Simulation summary

AgAsSe2 (R-3m); BLYP; E_form -0.01 eV/atom [measured: AgAsSe2 (phase not stated): formation enthalpy = -54.4 kJ/mol (298 K, EMF)]
monoclinic La2Ti2O7; BLYP (remark: of the electrons alone, at long wavelengths); n 2.29; birefringence Δn 0.137
Rb (Im-3m, no. 229); DFT-LDA; unit-cell edge length a 5.377 Å [measured: a = 5.63 Å (bcc)]
antifluorite Li2Se; BEEF-vdW; volume 18.2 Å^3/atom [measured: volume = 18.05 Å³/atom (diffraction)]
pyrophanite (MnTiO3) (R-3); r2SCAN meta-GGA (remark: in its own antiferromagnetic order); net magnetization 0.00 μB per atom
Tl2Hg3Se4 (C2/c, no. 15); r2SCAN+D3; calculated electronic band gap 1.40 eV [measured: optical gap = 1.57 eV (at an unstated temperature)]
wurtzite CdS (P6_3mc, no. 186); r2SCAN+D3; low-frequency dielectric constant 8.7 [measured: static permittivity = 8.9 (hexagonal, single crystal)]
α-Ta; r2SCAN+D4; single-crystal elastic constant C33 278 GPa; single-crystal elastic constant C44 77.4 GPa; single-crystal elastic constant C66 77.4 GPa [measured: C44 = 81.8 GPa (single crystal, 298 K, adiabatic)]
Ni3P (I-4); MS2; volume 10.5 Å^3/atom [measured: volume = 10.98 Å³/atom (diffraction)]
FeSb2O4 (P42/mbc); vdW-DF3-opt2 (remark: without LO-TO splitting); ω_max(Γ) 629 1/cm [measured: highest zone-centre phonon = 709 cm⁻¹ (polarised Raman)]
rock salt LaS; RPBE; E_form -2.08 eV/atom [measured: formation enthalpy = -464.42 kJ/mol (298 K)]
defect chalcopyrite ZnGa2S4 (I-4); RPBE; volume 22.7 Å^3/atom